Stillinger-Weber (force field) run on Cd₂Hg₃Se₂Te₃ (Imm2), (001) plane strained biaxially by -3% finished: volume per atom = 30.5 Å³/atom
DFT-PBE run on ferroelectric LiNbO₃ (R3c), at 3 GPa (remark: doubtful) finished: effective mass of electrons = 1.08 mₑ
MACE-MPA-0 (machine-learned potential) run on ZrTiGe₂S₈ (Immm) finished: volume per atom = 20.6 Å³/atom
DFT-r2SCAN run on HfMoCN (P3m1) (remark: doubtful) finished: enthalpy of formation = -0.61 eV atom⁻¹
DFT-PBE run on La₂AlGaO₆ (R3̄), at 5 GPa finished: effective mass of electrons = 1.66 mₑ
DFT (LDA) run on SnHgSeTe, freestanding sheet, +0.75% in-plane biaxial strain (remark: doubtful) finished: ionization potential (IP) = 4.78 eV
GW (G0W0@PBEsol) run on CaBe₂As₂ (P3̄m1), under uniaxial strain of +2% in the [0001] direction finished: computed Eg^dir = 2.068 eV
MACE-MPA-0 (machine-learned potential) run on CuPt-type InGaP₂, (0001) plane strained biaxially by +1.5% (remark: without LO-TO splitting) finished: top zone-centre optical mode = 338 cm⁻¹ [measured: unstrained InGaP2 (alloy, F-43m): highest zone-centre phonon 372 cm⁻¹ (infrared transmission)]
PBE0 run on PbTiO₃ (Amm2), (001) plane strained biaxially by +1% finished: computed Eg^dir = 4.389 eV
DFT (LDA) run on AuAgO₈Br₂ (R3m) finished: computed energy band gap = 0.00 eV
MACE-MPA-0 (machine-learned potential) run on SrYGaO₄ (I4mm) finished: enthalpy of formation = -2.82 eV atom⁻¹
DFT-r2SCAN run on zinc-blende ZnS (F-43m), +3.6% shear strain between [001] and [110] finished: lowest ω_opt(Γ) (< 0 if imaginary) = 269.0 cm⁻¹, average electronic part of the relative permittivity = 5.440, directionally averaged long-wavelength refractive index = 2.332 [measured: unstrained ZnS (sphalerite, F-43m): refractive index 2.368 (visible); unstrained ZnS (zincblende, F-43m): electronic permittivity 5]
DFT-PBEsol run on CsMoF₃ (Pm3̄m) finished: lattice constant a = 4.280 angstrom, D_calc = 6.056 g/cm^3, avg. NN distance rNN = 2.317 angstrom
PBE+D3(BJ) run on PtMoSe₃Te (P3m1) finished: volume per atom = 21.0 Å³/atom
DFT-PBEsol run on marcasite-type OsP₂, under uniaxial strain of -2% in the [100] direction finished: longest Os–neighbour distance in the first coordination sphere = 2.365 angstrom, average lateral strain = 0.613 %
DFT-r2SCAN run on cubic perovskite CdTiO₃ (remark: doubtful: it includes the strain energy of another functional's geometry) finished: energy relative to the R3̄ phase = 190.9 meV atom⁻¹
DFT-r2SCAN run on TiTaSiGe (Pmmm), -1% biaxial strain in the (001) plane finished: density of states within about 0.2 eV of the Fermi energy = 0.430 states/eV per atom, E_strained − E_unstrained = 2.081 meV atom⁻¹, average in-plane stress (tensile positive) = -2.032 GPa
DFT (LDA) run on GeSi₁₁ (C2) finished: enthalpy of formation = 0.00 eV atom⁻¹
PET-MAD-S 1.6 (machine-learned potential) run on Hf2TiN3 (Immm), -1.5% biaxial strain in the (010) plane finished: volume per atom = 10.7 Å³/atom
HSEsol run on HfGeO₄ (Cmmm), shear strain of +5.4% between the [001] and [100] directions finished: computed Eg^dir = 3.166 eV
DFT (LDA) run on Ga₅Al₃Sb₃As₅ (P3m1) finished: volume per atom = 24.4 Å³/atom
DFT-PBEsol run on HfZrTiN₃ (P3m1), under uniaxial strain of +1% in the [0001] direction finished: computed energy band gap = 0.00 eV
DFT (LDA) run on antiperovskite Mn₃PdN (remark: not the ground state) finished: magnetic moment = 1.37 μB per atom
DFT-PBE run on LaFeCu₄In (R3̄m) finished: enthalpy of formation = -0.11 eV atom⁻¹